{"compound": "Ac2TiP2N6", "space_group": "R-3m, rhombohedral", "method": "r²SCAN shifted to the HSE06 gap", "n⊥c (λ = 589 nm)": 2.91, "RI at 589 nm (along c)": 2.82}
{"compound": "Cs3InP2 (cesium indium phosphide)", "space_group": "P-1, triclinic", "method": "r²SCAN+rVV10 shifted to the HSE06 gap", "refractive index n at 53° from [010] (λ = 589 nm)": 2.79, "refractive index n at 39° from [010] (λ = 589 nm)": 2.99, "refractive index at 589 nm for light polarized at 36° to a": 3.19}
{"compound": "AgCu2RuF8", "space_group": "P-1", "method": "r²SCAN shifted to the HSE06 gap", "n (λ = 589 nm, E at 20° to c)": 2.42, "refractive index n at 40° from [010] (λ = 589 nm)": 2.88, "refractive index at 589 nm for light polarized at 47° to a": 4.87}
{"compound": "NaTlPb2Br6", "space_group": "R3", "method": "r²SCAN shifted to the HSE06 gap + SOC", "n⊥c (λ = 589 nm)": 2.35, "RI at 589 nm (along c)": 2.32}
{"compound": "K3TlSc2O6 (potassium thallium scandium oxide)", "space_group": "C2/m, monoclinic", "method": "r²SCAN shifted to the HSE06 gap", "refractive index along c* at a wavelength of 589 nm": 1.91, "RI at 589 nm (along b)": 2.06, "n (E ∥ a, λ = 589 nm)": 2.06}
{"compound": "LaBO3", "space_group": "Pnma", "lab value": "refractive index = 1.8 (at 589 nm, least principal value), refractive index = 1.877 (powder, at 589 nm, middle principal value, grain immersion in white light)", "method": "r²SCAN shifted to the HSE06 gap", "n (E ∥ a, λ = 589 nm)": 1.80, "RI at 589 nm (along b)": 1.87, "RI at 589 nm (along c)": 1.88}
{"compound": "KMn(CN)3", "space_group": "P21/c, monoclinic", "method": "r²SCAN shifted to the HSE06 gap", "refractive index at 589 nm for light polarized at 10° to a": 2.32, "RI at 589 nm (along b)": 2.35, "refractive index approximately perpendicular to (001) at a wavelength of 589 nm": 2.63}
{"compound": "BS2", "space_group": "P21/c, monoclinic", "method": "r²SCAN+rVV10 shifted to the HSE06 gap", "refractive index approximately perpendicular to (001) at a wavelength of 589 nm": 1.82, "refractive index at 589 nm for light polarized at 6° to a": 2.37, "RI at 589 nm (along b)": 2.58}
{"compound": "Ba2CaBi2CuF14", "space_group": "C2/c, monoclinic", "method": "r²SCAN shifted to the HSE06 gap", "n (λ = 589 nm, E at 38° to c)": 1.57, "RI at 589 nm (along b)": 1.57, "refractive index at 589 nm for light polarized at 37° to a": 1.58}
{"compound": "ScGaI4 (scandium gallium iodide)", "space_group": "C2/m, monoclinic", "method": "r²SCAN+rVV10 shifted to the HSE06 gap", "index of refraction at 589 nm approximately perpendicular to the bc-plane": 2.41, "RI at 589 nm (along b)": 2.90, "n (λ = 589 nm, E at 3° to c)": 3.58}
{"compound": "Ba2ScNpS6 (barium scandium neptunium sulfide)", "space_group": "P21/c, monoclinic", "method": "r²SCAN+rVV10 shifted to the HSE06 gap", "n (λ = 589 nm, E at 15° to c)": 2.96, "refractive index at 589 nm for light polarized at 50° to a": 3.15, "RI at 589 nm (along b)": 3.23}
{"compound": "Rb4Ce3YS8 (rubidium cerium yttrium sulfide)", "space_group": "R-3m, rhombohedral", "method": "r²SCAN+rVV10 shifted to the HSE06 gap", "n⊥c (λ = 589 nm)": 2.08, "RI at 589 nm (along c)": 1.98}
{"compound": "RbRuAsO6", "space_group": "P312, trigonal", "method": "r²SCAN shifted to the HSE06 gap", "n⊥c (λ = 589 nm)": 2.75, "RI at 589 nm (along c)": 2.13}
{"compound": "Li6TlNbO6 (lithium thallium niobium oxide)", "space_group": "R-3m, rhombohedral", "method": "r²SCAN shifted to the HSE06 gap", "n⊥c (λ = 589 nm)": 2.19, "RI at 589 nm (along c)": 2.12}
{"compound": "ScAlN2 (scandium aluminum nitride)", "space_group": "Pmc21, orthorhombic", "method": "r²SCAN shifted to the HSE06 gap", "n (E ∥ a, λ = 589 nm)": 2.32, "RI at 589 nm (along b)": 2.29, "RI at 589 nm (along c)": 2.33}
{"compound": "Cr2Ge2O7", "space_group": "C2/m, monoclinic", "method": "r²SCAN+U shifted to the HSE06 gap", "n (λ = 589 nm, E at 22° to c)": 1.92, "RI at 589 nm (along b)": 1.95, "refractive index at 589 nm for light polarized at 12° to a": 2.02}
{"compound": "KV2O4(SeO3)", "space_group": "Pnma, orthorhombic", "method": "r²SCAN+U shifted to the HSE06 gap", "n (E ∥ a, λ = 589 nm)": 1.97, "RI at 589 nm (along b)": 2.00, "RI at 589 nm (along c)": 1.92}
{"compound": "K2PbZnCl6 (potassium lead zinc chloride)", "space_group": "R-3, rhombohedral", "method": "r²SCAN shifted to the HSE06 gap + SOC", "n⊥c (λ = 589 nm)": 1.93, "RI at 589 nm (along c)": 1.88}
{"compound": "HP-Bi2O3", "space_group": "P31c, trigonal", "lab value": "Bi2O3 (P21/c): refractive index = 2.45 (at 589 nm); Bi2O3 (α (bismite), P21/c): refractive index = 2.42 (at 589 nm)", "method": "r²SCAN shifted to the HSE06 gap", "n⊥c (λ = 589 nm)": 2.61, "RI at 589 nm (along c)": 2.65}
{"compound": "CsCu2Sc3Se6 (cesium copper scandium selenide)", "space_group": "C2/m, monoclinic", "method": "r²SCAN shifted to the HSE06 gap", "index of refraction at 589 nm approximately perpendicular to the bc-plane": 3.16, "n (λ = 589 nm, E at 4° to c)": 3.30, "RI at 589 nm (along b)": 3.44}
{"compound": "Sr2LaMoO6 (strontium lanthanum molybdenum oxide)", "space_group": "C2/m, monoclinic", "method": "r²SCAN+U shifted to the HSE06 gap", "refractive index at 589 nm for light polarized at 21° to a": 2.19, "refractive index at 589 nm nearly normal to the ac plane": 2.21, "n (λ = 589 nm, E at 55° to c)": 2.30}
{"compound": "LiTaO3", "space_group": "Pnma", "lab value": "LiTaO3 (R3c): refractive index = 2.18 (single crystal, in the basal plane, ordinary index); LiTaO3 (point group 3m, R3c): refractive index = 2.18 (along c, 303 K)", "method": "r²SCAN shifted to the HSE06 gap", "n (E ∥ a, λ = 589 nm)": 2.20, "RI at 589 nm (along b)": 2.18, "RI at 589 nm (along c)": 2.17}
{"compound": "La2NiPtO6", "space_group": "P21/c", "method": "r²SCAN+U shifted to the HSE06 gap", "n (λ = 589 nm, E at 13° to c)": 2.37, "RI at 589 nm (along b)": 2.40, "refractive index at 589 nm for light polarized at 22° to a": 2.40}
{"compound": "Pb2SnCl6 (lead tin chloride)", "space_group": "P42/mnm, tetragonal", "method": "r²SCAN shifted to the HSE06 gap + SOC", "n⊥c (λ = 589 nm)": 2.22, "RI at 589 nm (along c)": 2.18}